DFT results

In the lab, unstrained NaI (Fm-3m) shows a volume of 33.90 Å³/atom (diffraction). rocksalt sodium iodide (biaxially strained by +2.4% in the (110) plane) was studied in PW91, where its volume per atom equals 35.8 Å³ per atom.

Within rigid-ion Morse (force field), Ba2ZrTiO6 (space group Fm-3m, cubic) (uniaxial strain ∥ [111]: -0.5%) is found to have a volume per atom of 13.7 Å³ per atom.

In experiments on SnO2 (P42/mnm), the volume is 11.91 Å³/atom (diffraction). Within PET-OMAD-S (machine-learned potential), rutile SnO2 (space group P42/mnm) is found to have a volume per atom of 12.2 Å³ per atom.

Measurements on unstrained Si3N4 (P63/m) find a volume of 10.40 Å³/atom (295 K, diffraction). β-Si3N4 (space group P63/m) (-1.6% biaxial strain in the (10-10) plane) was studied in MACE-MPA-0 (machine-learned potential), where its volume per atom equals 10.4 Å³ per atom.